Simulation summary

DFT-r2SCAN predicts that Cs2TlInF6 in Fm-3m has a volume of 21 Å³/atom.

DFT-r2SCAN gives HfIn in P4/mmm a volume of 21 Å³/atom.

r2SCAN+U predicts that RbFeScF6 (rubidium iron scandium fluoride) in C2, #5 has a volume of 18 Å³/atom.

DFT-r2SCAN gives Mn2FeSi (manganese iron silicide) in Pmmm, #47 a volume of 12 Å³/atom.

DFT-r2SCAN gives Mn4As6S3 in R3m a volume of 20 Å³/atom.

r2SCAN+rVV10 gives RbNaThCl6 in P-31c a volume of 33 Å³/atom.

r2SCAN+rVV10 predicts that C18H14O2 in P-1, #2 has a volume of 9 Å³/atom.

DFT-r2SCAN gives Y4Rh7As6 (yttrium rhodium arsenide) in Im-3m, #229 a volume of 17 Å³/atom.

DFT-r2SCAN predicts that Rb2ScSi4O10F in I4/m, #87 has a volume of 15 Å³/atom. Experimentally, Rb2ScSi4O10F (I4/m) has a volume of 14.63 Å³/atom (298 K, diffraction).

DFT-r2SCAN gives La2GaSi2 (lanthanum gallium silicide) in C2/m, #12 a volume of 24 Å³/atom.

DFT-r2SCAN gives LiCa2SiN3 in P21/c, #14 a volume of 13 Å³/atom.

r2SCAN+rVV10 predicts that PdPt3In2Te6 (palladium platinum indium telluride) in P-3m1, #164 has a volume of 25 Å³/atom.

r2SCAN+rVV10 predicts that KNiUSe3 (potassium nickel uranium selenide) in Cmcm, #63 has a volume of 25 Å³/atom.

r2SCAN+U gives Sr3FeSbO7 in I4mm a volume of 14 Å³/atom.

DFT-r2SCAN gives HfNb2Au in P4mm a volume of 19 Å³/atom.

r2SCAN+rVV10 gives NaInSeS in I212121, #24 a volume of 27 Å³/atom.

r2SCAN+rVV10 predicts that Bi6SnSe10 (bismuth tin selenide) in R-3m, #166 has a volume of 29 Å³/atom.

DFT-r2SCAN gives Sc6RhAs2 (scandium rhodium arsenide) in P-62m, #189 a volume of 20 Å³/atom.

DFT-r2SCAN predicts that BaAgGa6 in P4/mmm has a volume of 21 Å³/atom.

DFT-r2SCAN gives the La-Mg-Ir compound LaMgIr4 in F-43m, #216 a volume of 18 Å³/atom.

DFT-r2SCAN predicts that MnFeGe (manganese iron germanide) in P-62m, #189 has a volume of 13 Å³/atom.

DFT-r2SCAN gives the Hf-Ga compound HfGa2 in Imma, #74 a volume of 17 Å³/atom. Experimentally, HfGa2 (I41/amd) has a volume of 17.36 Å³/atom (diffraction).

DFT-r2SCAN predicts that the Y-Pd-Ag compound YPd2Ag in Fm-3m, #225 has a volume of 18 Å³/atom.

DFT-r2SCAN predicts that NiPd2As4 (nickel palladium arsenide) in C2/m, #12 has a volume of 17 Å³/atom.

DFT-r2SCAN gives Y2CuP (yttrium copper phosphide) in Amm2, #38 a volume of 21 Å³/atom.

r2SCAN+rVV10 predicts that KAg2RuBr8 in P-1 has a volume of 28 Å³/atom.

DFT-r2SCAN predicts that the Ta-Pt compound Ta14Pt in P42/mnm, #136 has a volume of 18 Å³/atom.

DFT-r2SCAN predicts that the Ba-Ca-Pd compound Ba2CaPd in Pnna, #52 has a volume of 46 Å³/atom.

DFT-r2SCAN gives the Y-Ni-In compound Y4NiIn3 in P4/mmm, #123 a volume of 25 Å³/atom.

DFT-r2SCAN gives Co3NiSi4 in R3 a volume of 11 Å³/atom.

DFT-r2SCAN predicts that NaLiZnP2O7 in C2221, #20 has a volume of 12 Å³/atom.

DFT-r2SCAN predicts that La(SH)2Br in P21/m has a volume of 21 Å³/atom.